[BEEF-vdW, with its ensemble's spread] TiAu₂ [I4/mmm]: formation energy = -0.37 eV per atom
[vdW-DF-cx] CdI2-type MgI₂ [P-3m1]: theoretical band gap = 3.53 eV
[r²SCAN+U] K2Mn(SO4)2·2H2O [P-1]: formation energy = -1.73 eV per atom; vs experimental value: K2Mn(SO4)2(H2O)2 (phase not stated): formation enthalpy = -743.7 kcal/mol, or -1.697 eV/atom (298 K)
[r²SCAN0] KV₄O₁₀ [Cmcm] (remark: in its own antiferromagnetic order): magnetic moment = 0.00 μB per atom
[GGA-PBEsol] Li2MoO3(TeO3) [P21/c]: lattice constant a = 5.338 Å, lattice constant b = 13.065 Å, lattice constant c = 8.414 Å, cell angle β = 124.96 degrees
[G₀W₀@r²SCAN] Li₂In₂GeS₆ [Cc], on the r2SCAN structure: theoretical band gap = 3.77 eV; vs experimental value: band gap = 3.45 eV (powder)
[r²SCAN+D3] wolframite-type MnMoO₄ (remark: D3 may have made this false): theoretical least direct gap = 1.22 eV
[GGA-PBEsol] NdB₄ [P4/mbm]: formation energy = -0.59 eV per atom; vs experimental value: formation enthalpy = -266 kJ/mol (give or take 0.016, at 298 K)
[rev-vdW-DF2] delafossite CuGaO₂ [R-3m]: theoretical band gap = 0.89 eV; vs experimental value: band gap = 2.55 eV (powder, optical absorption)
[PBE0] Pb₄Ga₄GeS₁₂ [P-42₁c]: theoretical band gap = 3.88 eV; vs experimental value: band gap = 2.35 eV (tetragonal, approximate)
[diffusion Monte Carlo] H₃PO₄ [P2₁/c], on the r2SCAN+rVV10 structure: cohesive energy = 4.32 eV per atom; vs experimental value: cohesive energy = 3243.3 kJ/mol (298 K)
[PBE+D3] Bi12TiO20 [I23]: formation energy = -1.44 eV per atom
[r²SCAN+U, with HSE06's ε∞] eskolaite (Cr₂O₃): static dielectric constant = 10.1; vs experimental value: static permittivity = 11.8
[RPBE] C15 ZrV₂ [Fd-3m]: magnetic moment = 0.00 μB per atom
[optB88-vdW] cubic SnTe: elastic constant C33 = 120 GPa, elastic constant C44 = 16.2 GPa, elastic constant C66 = 16.2 GPa; vs experimental value: C44 = 11.72 GPa (298 K)
[MS2] perovskite SmScO₃: isotropic shear modulus = 87.8 GPa, isotropic Young's modulus = 226 GPa, isotropic Poisson's ratio = 0.287, elastic constant C11 = 315 GPa, elastic constant C12 = 120 GPa, elastic constant C13 = 132 GPa
[revTPSS] Cs₂CuNbSe₄ [Fddd]: lattice constant a = 5.748 Å, lattice constant b = 14.785 Å, lattice constant c = 25.857 Å; vs experimental value: a = 5.804, b = 14.486, c = 25.418 Å (293 K, X-ray diffraction, on the paper's own axes)
[r²SCAN+rVV10] Sr₂ZnSn₂OS₆ [P-42₁m]: lattice constant a = 9.649 Å, lattice constant c = 6.325 Å; vs experimental value: a = 9.664, c = 6.33 Å (tetragonal)
[PBE0] Be3Mn4Si3O12S [P-43n]: isotropic shear modulus = 48.9 GPa, isotropic Young's modulus = 129 GPa, isotropic Poisson's ratio = 0.324, elastic constant C11 = 175 GPa, elastic constant C12 = 95.9 GPa, elastic constant C13 = 95.9 GPa
[GGA-PBE] Bi₂O₂Se [I4/mmm]: lattice constant a = 3.926 Å, lattice constant c = 12.408 Å; vs experimental value: a = 3.88, c = 12.16 Å (tetragonal layered)
[SCAN] ulexite (NaCaB₅O₆(OH)₆·5H₂O): theoretical band gap = 5.81 eV
[PBE0] γ-TiAl [P4/mmm]: spin moment of Ti = 1.06 μB
[r²SCAN] L21 Fe₂VSn: formation energy = 0.04 eV per atom
[DFT-LDA] FeV2O4 [Fd-3m]: isotropic shear modulus = 41.0 GPa, isotropic Young's modulus = 116 GPa, isotropic Poisson's ratio = 0.410, elastic constant C11 = 279 GPa, elastic constant C12 = 183 GPa, elastic constant C13 = 183 GPa